DFT results

wurtzite GaSb [P63mc], (10-10) surface, 3.8 Å film / DFT-PBEsol / calculated smallest direct gap: 1.535 eV [measured: GaSb (P63mc): band gap = 0.84 eV (nanostructure, monochromated valence EELS onset)]
boron nitride [P-6m2] / rVV10 / calculated smallest direct gap: 4.459 eV [measured: BN (hexagonal (layered), P63/mmc): smallest direct gap = 6.42 eV (film, 300 K, photocurrent excitation spectroscopy)]
vacancy-ordered double perovskite cesium hexachlorohafnate, (111) face, 11.9 Å thick layer / HSE06@PBE / calculated smallest direct gap: 5.892 eV [measured: bulk Cs2HfCl6 (Fm-3m): optical gap = 5.6 eV (powder, photoluminescence excitation maximum of the intrinsic 375 nm emission)]
GaAl4Sb5 [Imm2], (100) surface, 8.7 Å film / revTPSS / calculated smallest direct gap: 0.786 eV [measured: Al0.8Ga0.2Sb (alloy, F-43m): band gap = 1.49 eV (300 K, cast ingot, p-type 8.6e17 to 2.8e18 cm-3, optical)]